Calculated properties

Within rev-vdW-DF2, 3C-SiC (F-43m) is found to have a polycrystalline longitudinal sound velocity of 12.09 km s⁻¹, a polycrystalline shear wave velocity of 7.681 km s⁻¹ and a θ<sub>D</sub>^el of 1150 K. In experiments on it, the longitudinal speed of sound is 11.2 km/s (cubic) and the Debye temperature is 1200 K (3C). In experiments on SiC (phase not stated), the transverse speed of sound is 7640 m/s (ceramic, density 3.1 g/cm3, acoustic microscopy pulse echo).
Within PET-OMat-S (machine-learned potential), Al<sub>2</sub>CuCo<sub>2</sub> (R-3m) (-2.4% biaxial strain in the (0001) plane) is found to have a mean atomic volume of 12.2 A^3/atom.
NbVSiGe (Pmmm) was studied in PBE, where its mean atomic volume equals 15.2 A^3/atom.
wurtzite ZnTe (P63mc) was studied in PBE0@PBE, where its calculated smallest valence-to-conduction band gap at the same k-point equals 2.644 eV. When ZnTe (P63mc) is measured, the band gap is 2.3 eV (nanostructure, micro-photoluminescence of single nanowires at room temperature).
half-Heusler titanium cobalt antimonide (at 4 GPa) was studied in PBEsol (remark: doubtful), where its m<sub>h</sub>* (harmonic average over directions) equals 0.760 mₑ. In the lab, TiCoSb (half-Heusler C1b, F-43m) at ambient pressure shows a hole mass of 0.59 m_e (single crystal, light holes, ARPES).
Ba2YTaF12 (C222) (-1% uniaxial strain along [010]) was studied in PBEsol (remark: doubtful: the differences between the cells may be largely numerical noise or rounding), where its m<sub>h</sub>* (harmonic average over directions) equals 6.088 mₑ.
Within PBEsol, rutile titanium dioxide (P4<sub>2</sub>/mnm) (+1% biaxial strain in the (001) plane, other dimensions held) is found to have a calculated smallest valence-to-conduction band gap at the same k-point of 1.835 eV. Experiment gives unstrained TiO2 (rutile, P42/mnm) a smallest direct gap of 3.2 eV.
ZB indium phosphide was studied in r2SCAN, where its G<sub>H</sub> equals 34.84 GPa, its Hill-averaged Young's modulus equals 89.15 GPa, its elastic constant C<sub>11</sub> equals 97.34 GPa, its elastic constant C<sub>12</sub> equals 52.47 GPa and its elastic constant C<sub>44</sub> equals 46.79 GPa. Experiment gives InP (F-43m) a shear modulus of 36.5 GPa (zincblende, isotropic polycrystal average), a Young's modulus of 92 GPa (zincblende, single crystal, 300 K, any direction within (111) plane, derived from measured elastic constants, ultrasound velocity), a C11 of 102.2 GPa (zinc blende, 300 K), a C12 of 57.6 GPa (cubic ZnS structure) and a C44 of 45.6 GPa.
V<sub>2</sub>Ti<sub>3</sub>Si<sub>3</sub> (P6<sub>3</sub>/mcm) (-2% biaxial strain in the (10-10) plane) was studied in PBEsol, where its mean atomic volume equals 13.6 A^3/atom.
Within PBEsol, HfRhGe (P-62m) (at 2 GPa) is found to have a lattice constant a of 6.534 Å, a c of 3.886 Å, a ρ<sub>calc</sub> of 12.28 g/cm³ and an average nearest-neighbor distance ⟨d<sub>NN</sub>⟩ of 2.591 Å. When HfRhGe (P-62m) at ambient pressure is measured, a = 6.591, c = 3.882 Å (X-ray powder diffraction).
Li<sub>3</sub>NaH<sub>8</sub>N<sub>4</sub> (C2) (at 1.5 GPa) was studied in PBEsol, where its maximum first-shell bond length around nitrogen equals 1.032 Å and its ΔV/V<sub>0</sub> equals -6.786 %.
Mo<sub>3</sub>W<sub>4</sub> (C2/m) (-0.75% uniaxial strain along [001]) was studied in PBEsol, where its lattice constant a equals 9.466 Å, its b lattice parameter equals 4.455 Å, its c equals 5.179 Å, its ρ<sub>calc</sub> equals 15.63 g/cm³, its average nearest-neighbor distance ⟨d<sub>NN</sub>⟩ equals 2.708 Å and its distance from tungsten to the closest atom in its first coordination shell equals 2.709 Å.
aluminum arsenate (I-4) was studied in PBE, where its E<sub>form</sub> equals -1.99 eV/atom. Experimentally, AlAsO4 (P3121) has a formation enthalpy of -1431.1 kJ/mol, or -2.4721 eV/atom (298.15 K).
Within revPBE, WV (Cmmm) (+1% biaxial strain in the (001) plane) is found to have a mean atomic volume of 15.2 A^3/atom.
Within r2SCAN, alpha-Ga2O3 (R-3c) is found to have a lattice constant a of 4.985 Å, a c of 13.44 Å, a ρ<sub>calc</sub> of 6.457 g/cm³, an average nearest-neighbor distance ⟨d<sub>NN</sub>⟩ of 1.925 Å, a distance from gallium to the closest atom in its first coordination shell of 1.925 Å and a maximum first-shell bond length around gallium of 2.073 Å. In the lab, Ga2O3 (R-3c) shows a = 4.979, c = 13.429 Å (α (corundum type), 297 K, X-ray diffraction) and a density of 6.44 g/cm³ (corundum, calculated from unit cell).
Ni<sub>3</sub>SO<sub>6</sub> (R3) (spins ferromagnetic) was studied in HSE06, where its net magnetic moment μ equals 0.60 μB per atom.
SnGeBi4Te8 (C2/m) was studied in LDA, where its E<sub>form</sub> equals -0.19 eV/atom.
chalcopyrite-type zinc germanium phosphide was studied in PBEsol, where its calculated E<sub>gap</sub> equals 1.08 eV. As measured, it has a band gap of 2.2 eV (chalcopyrite, 298 K).
Within PBE, HfCr<sub>2</sub>CN<sub>2</sub> (I4/mmm) (+6.75% shear strain between [110] and [001]) (remark: not the ground state) is found to have a net magnetic moment μ of 0.83 μB per atom.
Pb<sub>8</sub>S<sub>3</sub>Se<sub>5</sub> (Pmmm) was studied in MACE-MPA-0 (machine-learned potential), where its E<sub>form</sub> equals -0.56 eV/atom.
Within PBEsol, GaAlP<sub>2</sub> (P-4m2) (-1% biaxial strain in the (001) plane) is found to have an out-of-plane strain ε<sub>⊥</sub> for the (001) orientation of 0.956 %.
Within r2SCAN+D4, Bi5Sb3 (R3m) (-0.8% uniaxial strain along [11-20]) is found to have a strain energy E<sub>s</sub> of 0.367 meV per atom and a uniaxial tensile stress (negative in compression) of -0.458 GPa.
MoCrO4 (Cmm2) was studied in r2SCAN, where its electronic density of states near the Fermi level (within about 0.4 eV) equals 0.159 states/eV per atom and its maximum site-projected spin moment equals 2.707 μ_B.
Within PBE, GaGdGe (P-6m2) is found to have a ρ<sub>calc</sub> of 7.762 g/cm³, an average nearest-neighbor distance ⟨d<sub>NN</sub>⟩ of 2.708 Å, a lattice constant a of 4.270 Å, a c of 4.060 Å and an average Gd-site bond length (12 nearest neighbors) of 3.193 Å.
Within SevenNet-l3i5 (machine-learned potential), CoLa<sub>2</sub>O<sub>4</sub> (I4/mmm) (-1.2% biaxial strain in the (001) plane) is found to have a strain energy E<sub>s</sub> of 2.056 meV per atom and a half-trace of the in-plane stress tensor (compression negative) of -1.970 GPa.
CoPb<sub>2</sub>N<sub>2</sub> (I4/mmm) was studied in MACE-MPA-0 (machine-learned potential) (remark: not the ground state; without LO-TO splitting), where its ω<sub>max</sub>(Γ) equals 565 cm⁻¹.
Within MACE-MPA-0 (machine-learned potential), Ta<sub>2</sub>HfC<sub>3</sub> (P-3m1) is found to have an elastic constant C<sub>44</sub> of 246.6 GPa, an isotropic Poisson ratio (VRH) of 0.235, a polycrystalline longitudinal sound velocity of 6.886 km s⁻¹, a polycrystalline shear wave velocity of 4.054 km s⁻¹ and a θ<sub>D</sub>^el of 592.1 K.
Within PBE+D3, rock-salt NaCl (Fm-3m) (-3% uniaxial strain along [111]) is found to have a strain energy E<sub>s</sub> of 2.030 meV per atom and a uniaxial tensile stress (negative in compression) of -0.891 GPa.
Within SevenNet-l3i5+D3(BJ) (machine-learned potential), ilmenite CdSnO3 (R-3) is found to have a ΔE (vs. R32 phase) of -43.98 meV per atom.
Within PBEsol, alpha-gallium (-1% uniaxial strain along [010]) is found to have an electronic density of states near the Fermi level (within about 0.2 eV) of 0.228 states/eV per atom, an average Fermi velocity of 7.839 10⁵ m/s, a strain energy E<sub>s</sub> of 0.677 meV per atom and a uniaxial tensile stress (negative in compression) of -1.031 GPa.
Within HSE06@PBE, Al<sub>2</sub>Cs<sub>2</sub>SO<sub>3</sub> (R-3m) is found to have a calculated smallest valence-to-conduction band gap at the same k-point of 4.774 eV.
Al<sub>3</sub>PAsSb (Imm2) was studied in r2SCAN+rVV10, where its calculated smallest valence-to-conduction band gap at the same k-point equals 1.540 eV.